| compound | space group | case | functional | remark | result | experimental value |
|---|---|---|---|---|---|---|
| Hg2Zn4S3Te3 | P3m1 | - | DFT-PBEsol | - | lowest optical phonon frequency at Γ (imaginary shown as negative) 12.23 cm^-1 | - |
| Mg3BN3 | P4/mmm | -2.4% uniaxial strain along [110] | DFT-PBEsol | - | cell volume per atom 10.5 A^3/atom | unstrained Mg3BN3 (P63/mmc): volume 12.46 Å³/atom (diffraction) |
| RhPt$_2$Sn$_2$ | P$\bar{3}$m1 | fixed RhPt$_2$Ga$_2$ cell | r²SCAN+SOC | - | electronic DOS in a window of about ±0.2 eV centered on the Fermi energy 0.569 states/eV per atom | - |
| PbP | P$\bar{3}$m1 | - | TASK | - | electronic DOS in a window of about ±0.2 eV centered on the Fermi energy 0.516 states/eV per atom; mean magnitude of the group velocity on the Fermi surface 7.898 10⁵ m/s | - |
| CdAgRhH$_6$ | F$\bar{4}$3m | - | optB88-vdW | - | formation energy 0.11 eV atom⁻¹ | - |
| Fr$_2$WOCl$_5$ | I4mm | +3% biaxial strain in (001), no Poisson relaxation | PET-MAD-S 1.6 (machine-learned potential) | without LO-TO splitting | ω$_{max}$(Γ) 975 cm^-1 | - |
| CaSb$_2$TiO$_6$ | R3 | - | MS1 | doubtful | electron effective mass 3.17 m₀ | - |
| TaAl2W3 | P4/mmm | - | DFT (LDA) | - | electronic DOS in a window of about ±0.2 eV centered on the Fermi energy 0.649 states/eV per atom | - |
| YRuP | P$\bar{6}$2m | - | DFT-r2SCAN | doubtful | phonon-induced electrical resistivity in the c direction at room temperature 10.96 μΩ cm | - |
| PbSi$_3$C$_6$ | Cm | under 10 GPa pressure | PET-OMat-S (machine-learned potential) | - | cell volume per atom 10.4 A^3/atom | - |
| La$_2$Pt$_4$ZnAg$_3$ | C222 | biaxial ε$_∥$ = +2%, (100) plane | DFT-r2SCAN | - | lowest optical phonon frequency at Γ (imaginary shown as negative) 39.98 cm^-1 | - |
| GaAl2PAs2 | I-4m2 | - | DFT-PBEsol | - | static k value 12.3 | - |
| ordered AlP$_{0.8}$Sb$_{0.2}$ | Imm2 | fixed Ga$_5$P$_4$Sb cell | GFN1-xTB (tight binding) | - | lowest optical phonon frequency at Γ (imaginary shown as negative) 53.95 cm^-1 | - |
| ordered K$_{0.2}$Na$_{0.8}$I | R$\bar{3}$m | - | PET-MAD-S 1.6 (machine-learned potential) | - | cell volume per atom 35.1 A^3/atom | - |
| MgB$_2$GeN$_4$ | I$\bar{4}$2m | - | PBEsol+D3(BJ)-ATM | without LO-TO splitting | ω$_{max}$(Γ) 932 cm^-1 | - |
| beta-Cr2N | P-31m | - | DFT-HSE06 | - | lowest optical phonon frequency at Γ (imaginary shown as negative) 168.2 cm^-1 | - |
| Mg4TeSe3 | Pm-3m | +2% biaxial strain in the (111) plane, other dimensions held | PBEsol+D3(BJ)-ATM | - | lowest optical phonon frequency at Γ (imaginary shown as negative) 50.20 cm^-1 | - |
| Cs2La2ZnCdSe6 | Amm2 | on the lattice of Cs2La2ZnCdTe6 | DFT-r2SCAN | - | calculated lowest direct band-gap energy E$_{dir}$ 2.391 eV | - |
| rhombohedral RuLaBa<sub>2</sub>O<sub>6</sub> | R-3, rhombohedral | - | HISS | not the ground state; without LO-TO splitting | ω$_{max}$(Γ) 793 cm^-1 | - |
| ordered AgBr$_{0.5}$Cl$_{0.5}$ | Cmmm | - | AM05 | doubtful | static k value 7.0 | - |
| TaRhNi | P63/mmc | - | DFT (LDA) | - | cell volume per atom 13.4 A^3/atom | - |
| Y$_2$AgHgGa$_4$Al$_2$ | C222 | - | DFT-PBEsol | - | cell volume per atom 19.0 A^3/atom | - |
| MgZn3Se4 | R3m | - | r²SCAN+rVV10 | doubtful: it includes the strain energy of another functional's geometry | formation energy -0.97 eV atom⁻¹ | - |
| Sb$_2$Se$_2$Te | R$\bar{3}$m | ε_[11$\bar{2}$0] = -3%, uniaxial | DFT (LDA) | - | cell volume per atom 26.8 A^3/atom | unstrained Sb2Se2Te (R3m): volume 28.79 Å³/atom (diffraction) |